| Crystal | Space group | Method | Result | experimental value |
|---|---|---|---|---|
| Cu4OI2 | Ccce | r²SCAN+rVV10 | calculated density 6.00 g/cm3; decomposition energy (negative if stable) 165 meV/atom; atomisation energy per atom 3.36 eV atom⁻¹ | - |
| NaLi7I8 | Fm-3m | DFT-HSE06 | calculated E_g (with SOC) 4.77 eV | - |
| AgNiO3(010) surface | Cmmm | DFT-r2SCAN | surface energy γ 1.38 J/m^2 | - |
| CuGa2 | Fm-3m | DFT-r2SCAN | volume 15.8 Å³ per atom | CuGa2 (P4/mmm): volume 15.59 Å³/atom (diffraction) |
| Y2O3 | P4_2/mcm | DFT-r2SCAN | calculated direct gap E_g^dir 0.90 eV | Y2O3 (cubic, Ia-3): band gap 5.6 eV |
| Sc3GaO4 | P-1 | DFT-r2SCAN | E_form -3.21 eV atom⁻¹ | - |
| CoMn2O5 | Cmcm | r²SCAN+U | magnetic moment 0.00 μB per atom | - |
| paramelaconite (Cu4O3) | - | r²SCAN+U+rVV10 | magnetic moment 0.00 μB per atom | - |